With HSE06+D3, we obtain for Ti2PTe2 (R-3m) a computed band gap of 0.00 eV. In the lab, it shows a band gap of 0 eV (rhombohedral tetradymite type, metallic, no gap).

With hybrid DFT (HSE06), we obtain for SiOS (P212121) a computed band gap of 5.62 eV.

With hybrid DFT (HSE06), we obtain for MgSiTeO6 (P42nm) a computed band gap of 3.61 eV.

With hybrid DFT (HSE06), we obtain for FeAlN2 (P-4m2) a computed band gap of 2.68 eV.

Calculations on PbSn2Po2Te (I4/mmm) with hybrid DFT (HSE06) (remark: without spin-orbit coupling) yield a computed band gap of 0.08 eV.

With HSEsol, we obtain for BiZrNbO6 (Pna21) a computed band gap of 4.27 eV.

Calculations on ThSn6Ru4Te6 (R-3) with DFT-PBEsol yield a computed band gap of 0.00 eV.

With SCAN, we obtain for LuIr3B (Pm-3m) a computed band gap of 0.00 eV.

With hybrid DFT (HSE06), we obtain for Ge3SiTe6 (P1) a computed band gap of 1.77 eV.

Calculations on Pd2TiO6 (P42/mnm) with hybrid DFT (HSE06) yield a computed band gap of 1.58 eV.

With DFT (r2SCAN), we obtain for CuAs2 (Pnnm) a computed band gap of 0.00 eV.

Calculations on TlLaSe2 (R-3m) with r2SCANh yield a computed band gap of 2.41 eV.